Within r2SCAN meta-GGA, anatase (titania) ((001)-plane biaxial strain: +3%, cell clamped out of plane) is found to have a calculated minimum direct energy gap of 2.664 eV. Experimentally, unstrained TiO2 (anatase, I41/amd) has a smallest direct gap of 3.98 eV (experiment quoted from earlier work).

Within HSE06 hybrid DFT, Ba2SnTiO6 (space group P4/mmm, no. 123) (biaxially strained by -2% in the (001) plane) is found to have a calculated minimum direct energy gap of 3.502 eV.

ordered Sn0.75Si0.25 (space group P-4m2, no. 115) ((100)-plane biaxial strain: -4.5%, cell clamped out of plane) was studied in PBE0, where its calculated minimum direct energy gap equals 0.465 eV.

monoclinic ZrO2 (space group P21/c) (-0.75% biaxial strain in the (010) plane) was studied in HSE06@PBE, where its calculated minimum direct energy gap equals 5.807 eV. Experimentally, unstrained ZrO2 (monoclinic, P21/c) has a smallest direct gap of 5.3 eV (electron energy loss spectroscopy).

rutile germania (+2.25% shear, axes [100] and [001]) was studied in GW (G0W0@PBEsol), where its calculated minimum direct energy gap equals 3.679 eV. As measured, unstrained GeO2 (rutile, P42/mnm) has a band gap of 4.68 eV (10 K, optical absorption).

Al4Te2SeS (space group P3m1, no. 156) was studied in SCAN, where its calculated minimum direct energy gap equals 1.716 eV.

Within DFT-LDA, ordered Ga0.4Al0.6As (space group R3m, no. 160) is found to have a calculated minimum direct energy gap of 1.082 eV.

Na2LiS3 (space group Amm2, no. 38) was studied in SCAN, where its calculated minimum direct energy gap equals 1.983 eV.

NaReO4 (space group I41/a) was studied in DFT (PBEsol), where its calculated minimum direct energy gap equals 3.515 eV.

Within HSE06@PBE, InGa5N6 (space group R3, no. 146) (biaxially strained by -0.8% in the (11-20) plane) is found to have a calculated minimum direct energy gap of 2.393 eV.

ZrSe2 (zirconium diselenide) (space group P4_2/nmc, no. 137) was studied in r2SCAN meta-GGA, where its calculated minimum direct energy gap equals 0.845 eV. In experiments on ZrSe2 (P-3m1), the smallest direct gap is 1.61 eV.

A sheet of Hf4S5Se3 was studied in HSE06 hybrid DFT, where its calculated minimum direct energy gap equals 1.604 eV.

Within DFT (PBE), InGaAlSb3 (space group Imm2) (+1% uniaxial strain along [001], other dimensions held) is found to have a calculated minimum direct energy gap of 0.213 eV.

beta-GaS (space group P63/mmc) (+2% biaxial strain in the (0001) plane) was studied in HSE06@PBE, where its calculated minimum direct energy gap equals 1.938 eV. In experiments on unstrained GaS (hexagonal, P63/mmc), the smallest direct gap is 3.05 eV.

Within GW (G0W0@PBE), Al3As2Sb (space group P3m1) (+1.5% biaxial strain in the (10-10) plane) is found to have a calculated minimum direct energy gap of 1.306 eV.

TiSiC2 (space group P3m1, no. 156) was studied in GW (G0W0@PBE), where its calculated minimum direct energy gap equals 1.755 eV.

MgHfO3 (space group P4mm) was studied in DFT (PBE), where its calculated minimum direct energy gap equals 2.513 eV.

GaIn2BN4 (space group Pm) was studied in DFT (PBE), where its calculated minimum direct energy gap equals 0.758 eV.

Within HSE06@PBE, PbZr3O4F6 (space group Fm-3m, no. 225) (16 GPa) is found to have a calculated minimum direct energy gap of 4.686 eV.

ordered Sc0.5Al0.5N (space group I4_1/amd, no. 141) was studied in RPBE, where its calculated minimum direct energy gap equals 1.109 eV.

SnF2Br2 (space group Cmmm, no. 65) was studied in optB86b-vdW, where its calculated minimum direct energy gap equals 1.404 eV.

CdTe (cadmium telluride) (biaxially strained by -1.5% in the (001) plane) was studied in WC+SOC, where its calculated minimum direct energy gap equals 0.231 eV. In the lab, unstrained CdTe (cubic, F-43m) shows a band gap of 1.45 eV.

Hf2P3I3 (space group Pm, no. 6) was studied in PBE+D3(BJ), where its calculated minimum direct energy gap equals 0.454 eV.

AgLiTa2O6 (space group Cmmm) (at 2 GPa) was studied in DFT (PBE), where its calculated minimum direct energy gap equals 1.593 eV.